LAK run on cubic Al2Hg (Fm-3m, #225), in the unit cell of AuAl2 finished: density of states N(E) averaged over approximately E_F ± 0.2 eV = 0.191 states/eV per atom, mean Fermi velocity ⟨v_F⟩ = 9.522 10⁵ m/s
DFT-PBEsol run on Sc3TiRh2 (P4mm) finished: single-crystal elastic constant C33 = 103.7 GPa, single-crystal elastic constant C44 = 40.23 GPa, Poisson's ratio (Voigt–Reuss–Hill average) = 0.360, longitudinal acoustic velocity (polycrystalline average) = 4.781 km s⁻¹, polycrystalline transverse sound velocity = 2.236 km s⁻¹, Debye characteristic temperature from elastic data = 286.8 K
mBEEF run on monoclinic Tl2NaKBr4 (P2/m, #10) finished: E_f = -1.47 eV/atom
LDA (VWN) run on hexagonal AlAg6Mg (P-6m2, #187) finished: density of states N(E) averaged over approximately E_F ± 0.2 eV = 0.333 states/eV per atom
rSCAN run on cubic GaIr2V (Fm-3m, #225) finished: E_f = -0.47 eV/atom
hybrid DFT (HSE06) run on Na2Ga2OSe3 (C2) finished: theoretical energy band gap = 2.75 eV
DFT (r2SCAN) run on tetragonal Au2BaP4 (I4/mmm, #139) finished: average volume per atom = 21.7 Å^3/atom [lab value: Au2BaP4 (Fddd): volume = 22.54 Å³/atom (293 K, diffraction)]
DFT-PBEsol run on rhombohedral Ag2LaMg (R-3m, #166) finished: lattice parameter a = 4.799 angstrom, length of lattice vector c = 13.91 angstrom, crystal density = 6.802 g/cm3, mean NN distance = 2.913 angstrom
DFT-PBEsol run on monoclinic TaSnSbO6 (C2, #5) finished: compression modulus = 110 GPa
HISS+SOC run on tetragonal TiGeSi (P4/mmm, #123) finished: theoretical energy band gap = 0.00 eV
OFR2 run on SrNi2As2 (I4/mmm), +1.5% biaxial strain in the (100) plane finished: density of states N(E) averaged over approximately E_F ± 0.2 eV = 0.637 states/eV per atom, strain energy = 2.878 meV per atom, mean in-plane stress (negative in compression) = 2.072 GPa
PET-OMAD-S (machine-learned potential) run on trigonal GeSi7 (P3m1, #156), -1% biaxial strain parallel to (10-10) finished: average volume per atom = 20.0 Å^3/atom
DFT-PBEsol run on cubic CoCaKH6 (F-43m, #216) (remark: without LO-TO splitting) finished: maximum zone-center phonon frequency (no LO-TO splitting) = 1827 1/cm
AM05 run on orthorhombic Ag2Ti (Cmcm, #63) (remark: not the ground state; doubtful: it includes the strain energy of another functional's geometry) finished: E_f = 0.02 eV/atom
DFT (r2SCAN) run on monoclinic Al2SSe2 (Cc, #9) finished: min. optical phonon freq. at Γ (imag. as negative) = 74.01 1/cm, direction-averaged optical dielectric constant = 4.988, directionally averaged long-wavelength refractive index = 2.233
PBEsol+SOC run on tetragonal AgSO4 (I-4, #82) finished: theoretical energy band gap = 0.00 eV
PBEsol+U run on ZnAl2Se4 (P-42m), +1.5% uniaxial strain along [110] finished: strain energy = 1.363 meV per atom, σ_uniaxial (tensile > 0) = 1.232 GPa
SCAN+rVV10 run on tetragonal BiIr2Zr2Sb (P-4m2, #115) finished: average volume per atom = 21.1 Å^3/atom
DFT (r2SCAN) run on SiSe2 (Fdd2) finished: min. optical phonon freq. at Γ (imag. as negative) = 28.24 1/cm
PET-OMAD-S (machine-learned potential) run on SrPd2Si2 (I4/mmm) finished: average volume per atom = 18.1 Å^3/atom
LAK run on rhombohedral ZnZr2C (R-3m, #166) (remark: doubtful: it includes the strain energy of another functional's geometry) finished: E_f = -0.61 eV/atom
PET-OMat-S (machine-learned potential) run on monoclinic AlB3SbAs3 (Pm, #6) finished: compression modulus = 96 GPa
optB88-vdW run on rhombohedral SnGe2Si5 (R3m, #160) (remark: doubtful: it includes the strain energy of another functional's geometry) finished: E_f = 0.10 eV/atom
DFT (r2SCAN) run on CsK2ScP2O8 (P-3m1), +1.2% uniaxial strain along [11-20] finished: theoretical direct gap E_g,dir = 4.773 eV
DFT-PBEsol run on hexagonal NbHfCN (P-6m2, #187) finished: average volume per atom = 11.2 Å^3/atom
OFR2 run on hexagonal InYCu (P63/mmc, #194) finished: average volume per atom = 21.0 Å^3/atom
hybrid DFT (HSE06) run on delafossite InCuO2 (R-3m, #166), uniaxial [11-20] strain of +1.5% finished: theoretical direct gap E_g,dir = 2.620 eV, strain energy = 1.381 meV per atom, σ_uniaxial (tensile > 0) = 2.141 GPa
DFT-PBEsol run on rhombohedral Al2Ga3P2Sb3 (R3m, #160) finished: Debye characteristic temperature from elastic data = 310.1 K
DFT (r2SCAN) run on CdHg2Mn2O5 (R3m), on the lattice of CdHg2Zn2O5 finished: magnetic moment = 0.94 Bohr magnetons per atom
AK13 run on orthorhombic GaInPSb (P2221, #17) finished: theoretical energy band gap = 0.62 eV
hybrid DFT (HSE06) run on monoclinic PbLi2GeTe2SSe (Cm, #8) finished: highest phonon frequency at q = 0 for the cell used in the calculation = 368.6 1/cm, mixing enthalpy with respect to Cm Li2PbGeS3Se and Cm Li2PbGeTe3Se = 12.96 meV per atom
DFT-PBEsol run on orthorhombic In2ZnRh2La (Cccm, #66) finished: E_f = -0.47 eV/atom